Calculated properties

- SrBi2Te4 [R-3m]: rev-vdW-DF2 formation energy -0.63 eV/atom
- YCu9Ga2 [I41/amd]: phonons alone in r2SCAN, at 300 K mean free path of electrons at 300 K in r2SCAN 5.1 nm
- ordered ScMg₀.₅Hg₀.₅(110) slab [Fm3̄m]: r2SCAN+rVV10 work function 4.00 eV
- monoclinic Cr₃S₄(201̄) slab: r2SCAN surface energy 0.51 J/m2
- ScSn2 [Cmcm]: the bands' velocities (r2SCAN, with PBEsol's spin-orbit correction) plasma energy in r2SCAN, with any correction for spin-orbit coupling 4.93 eV
- HfZr3BN3 [Pm-3m]: derived from Eliashberg theory (on r2SCAN's linear response, with PBEsol's spin-orbit correction) thermodynamic critical field at 0 K 45 mT
- MgRh₂P(201) slab [Pnma]: r2SCAN surface energy 1.37 J/m2
- Ti₂Ag [I4/mmm]: r2SCAN bulk modulus 121 GPa
- Sc₂Al₃ [Fdd2]: r2SCAN phonon-limited resistivity at 300 K along the best direction in r2SCAN, with any correction for spin-orbit coupling 34.44 μΩ cm
- ZrPt₂Cu [P4/mmm]: r2SCAN calculated band gap 0.00 eV
- ZnSb2O6 [P42/mnm]: r2SCAN with independent particles and HSE06's gap Abbe number 28.5, spread of the onset of absorption between polarisations 0.47 eV, electronic permittivity by independent particles 3.86, limiting solar efficiency of a film 500 nm thick 1.1 %, absorption coefficient at 589 nm 0.00 per μm
- Mg₂V₄O₉ [Cc]: r2SCAN+U density 4.39 g/cm³, energy above competing phases 34 meV/atom
- Ti₂AlB₂ [P6̄m2], spin-orbit: if heavy: anisotropic Eliashberg theory in r2SCAN superconducting temperature by anisotropic Eliashberg theory in r2SCAN, with any correction for spin-orbit coupling 0.0 K
- A15 Ti₃Au(110) slab: r2SCAN+rVV10 work function 4.03 eV
- Sc2SiS [R-3m]: r2SCAN bulk modulus 86 GPa
- La₃SbN₂ [P2₁/m], temperature: 600, bands: hse06, carriers: electrons, doping: 19: r2SCAN's bands fitted to HSE06's (with spin-orbit coupling) band gap of the bands used, in HSE06 with spin-orbit coupling 1.31 eV
- Zr₃N [R3̄c]: r2SCAN ratio of the second-greatest to the greatest of the three principal plasma energies 0.75, share of sunlight that a flat surface absorbs 46 %, transmittance of daylight through a film 200 nm thick 0.00 %, plasmonic quality −ε1/ε2 at 555 nm 0.00, reflectance at 555 nm 53 %, contrast of the reflectance between polarisations at 555 nm 1 points
- Ca₃Pb₂Ga₂SiO₁₂ [I4₁/acd]: HSE06 calculated least direct gap 3.34 eV, density 5.84 g/cm³, energy above competing phases -24 meV/atom
- Ag₂GeS₃ [Cmc2₁]: strained cells' levels (r2SCAN, without spin-orbit coupling) electrons' deformation potential 5.4 eV
- Sc₅Ru [Cmmm]: r2SCAN, from the Fermi surface mean plasma frequency 1.99 eV
- Cu2Ga2Se3S [C2]: DD-r2SCANH with spin-orbit coupling calculated band gap 1.46 eV [lab value: CuGaS0.5Se1.5 (alloy, I-42d): band gap = 1.87 eV (experimental value quoted from Samanta)]
- Cs₃B₃Se₁₀ [P1̄]: HSE06 calculated least direct gap 2.88 eV, calculated band gap with spin-orbit coupling 2.73 eV
- GaAlO₃(011̄2) slab [R32]: r2SCAN surface energy 1.72 J/m2
- half-Heusler MgCuSb [F-43m], (331) surface: r2SCAN surface energy 0.94 J/m2
- CsPO3 [P21/c]: strained cells' levels (r2SCAN, without spin-orbit coupling) electrons' deformation potential 3.7 eV
- Ca(BrO₃)₂·H₂O [P2₁/c]: r2SCAN0, of the electrons alone, at long wavelengths birefringence 0.058, refractive index 1.621
- Mn₃Pd₅(110) slab [Cmmm]: r2SCAN surface energy 1.81 J/m2
- Sc₆SbSe₅ [C2/m]: r2SCAN shear modulus 45 GPa, Young's modulus 114 GPa
- CdSn₂As₂(011̄8) slab [R3̄m]: r2SCAN+rVV10 surface energy 0.62 J/m2
- AgIn₂AsS₂ [I4̄m2]: HSE06 complexity factor of the holes in HSE06 1.0, hole mass in HSE06, in the lightest direction 0.60 mₑ, hole mass in HSE06, in the heaviest direction 0.86 mₑ, least vertical distance from the holes' band to the next, near its edge, in HSE06 0.04 eV, assured complexity factor of the holes in HSE06 1.0, assured density-of-states mass of the holes in HSE06 0.68 mₑ
- barium diazide [P2₁/m]: r2SCAN+rVV10 formation energy -0.29 eV/atom [lab value: formation enthalpy = -22.2 kJ/mol (298 K)]
- kesterite Cu₂BeSnSe₄: an optimally tuned hybrid with spin-orbit coupling calculated band gap 1.16 eV